Calculated properties

Task: estimate the HSE06 result for double perovskite LiLa2TaO6.
Answer: lattice constant a 5.612 Å, lattice constant b 5.803 Å, lattice constant c 9.703 Å, density 7.199 g/cm³, mean distance to the nearest neighbour 2.081 Å and β of the conventional cell 124.9 °
In experiments on it, a = 5.621, b = 5.776 Å (powder X-ray diffraction, on the paper's own axes).

Task: estimate the HSE06 result for LiCu3 in Pm-3m.
Answer: longitudinal speed of sound in a polycrystal 4.389 km/s, transverse speed of sound in a polycrystal 2.263 km/s and elastic Debye temperature 327.8 K

Task: estimate the r²SCAN+SOC result for intermetallic SrAu3Al2 in No. 191.
Answer: volume 20.2 Å³ per atom

Q: What does r2SCAN give for Mg6NAsBi2 in No. 225?
A: The hole mass (harmonic mean over directions) is 0.109 m_e.